monoclinic Al6P2Sb3As (Cm) by r2SCAN => mixing enthalpy with respect to Cm Al3PAs2 and Cm Al3PSb2 10.82 meV atom⁻¹
tetragonal AlB2N3(1 0 0) slab (I-4m2), 6.8 Å thick layer by WC (remark: doubtful: it includes the strain energy of another functional's geometry) => surface energy σ 2.56 J/m2
HP3-SiS2(1 1 0) slab, 11.4 Å thick layer by PBE0@PBE => ionization potential 7.87 eV
Sn2PbSi (P21/m), Ga substituting for Pb, 1 in 8 by LDA (remark: doubtful: it includes the strain energy of another functional's geometry) => ΔE_sub -0.36 eV
GeBiSbTe4 (R3m), sheet, 1 layer by HSE06 => theoretical band gap Eg 0.60 eV; vs expt.: bulk GeBiSbTe4 (trigonal, R-3m): band gap = 0.2 eV
Ti7C3N4 (R3m) by r2SCAN+rVV10 => density of states N(E) averaged over approximately EF ± 0.4 eV 0.307 states/eV per atom
monoclinic C2GeSi5 (Cm) by PET-OMat-S (machine-learned potential) => formation energy from the elements 0.41 eV per atom
rhombohedral MoSeTe (R3m), sheet, number of layers: 3 by PBE+D3(BJ) => mean NN distance 2.595 Å, separation of the outermost nuclei along the surface normal 16.70 Å, mean interlayer d-spacing 6.607 Å
rhombohedral KBe2BO3F2 (R32), substitutional H impurity at the O site, 1-in-12 replacement by PBEsol => cell spin magnetic moment 1 Bohr magnetons, largest atomic spin magnetic moment 0.062 Bohr magnetons
trigonal CsRb2Sn3Br9 (P-3m1) by PBE => volume per atom 40.6 Å3/atom
rhombohedral AlInO3 (R32) by PBE => volume per atom 11.0 Å3/atom
FeCoNi (Imm2) by LDA (remark: doubtful) => density of states N(E) averaged over approximately EF ± 0.2 eV 1.685 states/eV per atom, spin polarization near EF -10.27 %
SrAl2Si2 (P-3m1), neutral N interstitial, 45-atom cell by PBE => maximum change in position of a host atom 0.293 Å
monoclinic ZrTiH4 (C2/m), substitutional Hf impurity at the Zr site, 1-in-4 replacement by PBEsol => density of states N(E) averaged over approximately EF ± 0.4 eV 0.331 states/eV per atom
chalcopyrite AgGaTe2 by PBE0@PBE => theoretical band gap Eg 1.56 eV; vs expt.: band gap = 1.32 eV
diamond-cubic Ge(1 1 1) slab, H-capped slab of thickness 13.1 Å by LDA => ionization potential 3.95 eV
zircon-type HfSiO4 by r2SCAN+rVV10 => theoretical band gap Eg 5.87 eV; vs expt.: HfSiO4 (amorphous): band gap = 6.0 eV
trigonal InGaAs2(11-20) slab (P3m1), 8.3 Å thick layer by PBEsol => surface energy σ 0.48 J/m2
orthorhombic HfTiN(1 0 0) slab (Cmmm), 10.4 Å thick layer by PBE => density of states N(E) averaged over approximately EF ± 0.2 eV 0.701 states/eV per atom
orthorhombic ZnCd3S3Se (Amm2) by Stillinger-Weber (force field) => VRH shear modulus G 39.37 GPa, polycrystalline Young's modulus (Hill) 98.23 GPa, frequency of the highest optical mode at Γ in the computed cell 416.9 cm^-1, mixing enthalpy with respect to Amm2 Zn4S3Se and Amm2 Cd4S3Se 11.69 meV atom⁻¹, VRH Poisson's ratio 0.248, longitudinal wave speed cL in a polycrystal 4.876 km/s
TiSi (Cmmm), (010) surface, 8.2 Å film by PBE (remark: doubtful: it includes the strain energy of another functional's geometry) => surface energy σ 1.15 J/m2
rhombohedral Cd2SSe(11-20) slab (R-3m), 4.0 Å thick layer by PW91 => surface energy σ 0.40 J/m2
orthorhombic TiSiO4 (Cmmm), neutral O vacancy (next to 1 Si and 2 Ti), calculated in a cell of 24 atoms by PBE => mean outward NN displacement Δr around the defect 0.260 Å, maximum change in position of a host atom 0.326 Å
Na2ReIBr5, sheet by PBE => electron affinity χ 5.06 eV